Computed values

Q: What does LAK give for ordered Ag2Te0.5S2.5 (I4/m, No. 87)?
A: The DOS within ~0.4 eV of EF is 0.498 states/eV per atom.

Task: estimate the r2SCAN result for substitutional fluorine on the nitrogen site (F_N) (next to 6 Nb) in N4Nb3Zr (P-6m2, No. 187) (1 in 16).
Answer: unit-cell parameter a 3.023 Å, lattice constant c 11.23 Å, ⟨d⟩ from the doped site to its 6 NNs 2.339 Å and relative change in volume per atom 1.387 %

Task: estimate the r2SCAN+rVV10 result for Mg substituting for Si in SiO2 (I-42d) (1 in 16).
Answer: substitution energy E_sub 7.49 eV

Q: What does HISS give for the (11-20) surface plane of AlC2Hf4Se (P-6m2, No. 187) (5.0 Å film) (remark: doubtful: it includes the strain energy of another functional's geometry)?
A: The specific surface energy is 2.43 J/m^2.

Task: estimate the r2SCAN result for CuIn3Ir2Mg3 (P-62m, No. 189).
Answer: unit-cell parameter a 7.623 Å and lattice constant c 3.165 Å

Task: estimate the SCAN+rVV10 result for substitutional cobalt on the silicon site (Co_Si) (site 3 of 5) in ordered Si0.5Ge0.5 (Pmm2, No. 25) (1 in 16) (remark: doubtful: it includes the strain energy of another functional's geometry).
Answer: substitution energy E_sub 1.66 eV

Task: estimate the r2SCAN-L result for a neutral nitrogen vacancy defect (v_N) (next to 3 Hf and 3 Zr) in HfN4TiZr2 (P3m1, No. 156) (32-atom cell, from the pure elements) (remark: doubtful: it includes the strain energy of another functional's geometry).
Answer: ΔEf 3.70 eV

Task: estimate the PBEsol result for the (0001) surface plane of Fe7Ni2 (P-3m1, No. 164) (21.9 Å film).
Answer: computed E_gap 0.00 eV

Q: What does LDA give for the (110) surface plane of AgAuMgTi (F-43m, No. 216) (11.4 Å film)?
A: The computed E_gap is 0.00 eV.

Task: estimate the LDA result for substitutional arsenic on the selenium site (As_Se) (site 2 of 3) in ordered ZnS0.4Se0.6 (Cm, No. 8) (1 in 9) (remark: doubtful: it includes the strain energy of another functional's geometry).
Answer: substitution energy E_sub 1.92 eV

Task: estimate the r2SCAN result for the (100) surface plane of Al3MoTi2 (Cmmm, No. 65) (8.1 Å film).
Answer: mean nearest-neighbour distance 2.648 Å, geometric slab thickness excluding atomic radii 6.166 Å and minimum atomic pair distance r_min 2.570 Å

Task: estimate the r2SCAN result for substitutional copper on the ruthenium site (Cu_Ru) in B2NiRu2 (P4/mbm, No. 127) (1 in 16).
Answer: DOS within ~0.4 eV of EF 0.607 states/eV per atom

Q: What does HSE06 give for Zr substituting for Sc (site 2 of 2) in Sc6GeSe2S3 (C2/m) (1 in 18) (remark: doubtful: it includes the strain energy of another functional's geometry)?
A: The substitution energy E_sub is 0.83 eV.

When CuAlTe2 (I-42d) is measured, the band gap is 2.18 eV (single crystal, 80 K, absorption edge from transmission and reflection).
Q: What does GW (G₀W₀@r2SCAN) give for chalcopyrite copper aluminium ditelluride?
A: The computed maximum bandgap in the neighbourhood of the Fermi energy is 1.874 eV and the computed E_gap (HOMO-LUMO) is 1.874 eV.

Q: What does WC give for Cu3Mg4Rh (P4/mmm, No. 123)?
A: The DOS within ~0.4 eV of EF is 0.394 states/eV per atom.

Task: estimate the LDA (VWN) result for substitutional gallium on the hafnium site (Ga_Hf) in δ-hafnium(III) nitride (1 in 16).
Answer: DOS within ~0.4 eV of EF 0.303 states/eV per atom

Q: What does r2SCAN give for HfNi2Rh (P4/mmm, No. 123)?
A: The unit-cell parameter a is 3.750 Å and the lattice constant c is 3.840 Å.

Task: estimate the r2SCAN result for the (11-20) surface plane of AgAu3Zn4 (R-3m, No. 166) (11.0 Å film).
Answer: specific surface energy 0.92 J/m^2

Q: What does LDA give for substitutional germanium on the oxygen site (Ge_O) in rutile tin(IV) oxide (25% Ge) (remark: doubtful)?
A: The n(589 nm) is 2.731.

Q: What does WC give for a (10-10) film of Cs2CaCdI6 (about 7 Å thick)?
A: The electron affinity (EA) is 2.79 eV.

Task: estimate the HSE06 result for substitutional silver on the ruthenium site (Ag_Ru) in Al4CuRu (I4/mmm, No. 139) (1 in 4).
Answer: DOS within ~0.4 eV of EF 0.318 states/eV per atom

Task: estimate the HISS result for the (11-20) surface plane of CrCsSe2 (R-3m, No. 166) (9.6 Å film).
Answer: net spin moment 0.75 μB/atom

Q: What does rev-vdW-DF2 give for ordered CdSe0.75Te0.25 (Pm, No. 6)?
A: The computed maximum bandgap in the neighbourhood of the Fermi energy is 0.216 eV and the computed E_gap (HOMO-LUMO) is 0.216 eV.

Task: estimate the r2SCAN result for Ru3Sc4Si (P4/mmm, No. 123).
Answer: volume per atom 16.6 Å³/atom